When Zn5SSe4 [I-4] is calculated with r2SCAN+D3(BJ)-ATM, the enthalpy of formation is -0.87 eV per atom.

We ran r²SCAN on NbW [Fd-3m] (-3% uniaxial strain along [001]) (remark: without LO-TO splitting) and found that its highest phonon wavenumber at q = 0 (without LO–TO splitting) is 257 1/cm.

When MoZr2 [P-3m1] is calculated with r²SCAN, the average volume per atom is 20.0 Å3/atom.

We ran HISS on Rh4TiMg3 [P4/mmm] and found that its computed energy gap is 0.00 eV.

We ran SevenNet-0+D3(BJ) (machine-learned potential) on Bi3AsSe6 [R3m] (-1% biaxial strain in the (0001) plane) (remark: without LO-TO splitting) and found that its highest phonon wavenumber at q = 0 (without LO–TO splitting) is 189 1/cm.

We ran SevenNet-l3i5 (machine-learned potential) on Ga2AlNAs2 [Imm2] (+0.75% uniaxial strain along [100]) and found that its strain energy is 0.247 meV atom⁻¹ and its uniaxial stress (tension positive) is 0.569 GPa.

We ran PBEsol on PdMgF6 [Fm-3m] and found that its average volume per atom is 14.6 Å3/atom. As measured, PdMgF6 (R-3) has a volume of 12.06 Å³/atom (diffraction).

When Co4AgNb [F-43m] is calculated with r²SCAN (remark: doubtful), the enthalpy of formation is 0.05 eV per atom.

When HgKNaTe [F-43m] is calculated with PBEsol, the average volume per atom is 30.4 Å3/atom.

When Al2Ga2AsSb3 [P3m1] (+2% biaxial strain in the (11-20) plane, other dimensions held) is calculated with PBEsol (remark: without LO-TO splitting), the highest phonon wavenumber at q = 0 (without LO–TO splitting) is 310 1/cm.

We ran PET-OMAD-S+D3(BJ) (machine-learned potential) on orthorhombic SiS2 [Ibam] (+1.8% shear strain between [100] and [010]) and found that its strain energy is 0.305 meV atom⁻¹ and its shear stress τ is 0.245 GPa.

When BaSr2BN3 [P4/mmm] is calculated with vdW-DF3-opt2, the average volume per atom is 18.9 Å3/atom.

When CoLuC2 [Amm2] is calculated with r²SCAN, the D(E) averaged from about 0.2 eV below to about 0.2 eV above E_F is 0.363 states/eV per atom.

When AgSrPO4 [I-4] is calculated with r²SCAN, the ρ is 3.907 g/cm^3, the mean nearest-neighbour distance is 1.784 Å, the a is 5.684 Å, the length of lattice vector c is 7.642 Å and the average distance from the Sr site to its 4 nearest neighbors is 2.418 Å.

We ran HSE06 on PbSi2Ge [Cm] and found that its mixing energy relative to PbSi3 and PbGe3 in the C2/m structure is 11.05 meV atom⁻¹.

We ran PBEsol on Ba3SnTi2O9 [P-3m1] (remark: without LO-TO splitting) and found that its highest phonon wavenumber at q = 0 (without LO–TO splitting) is 742 1/cm.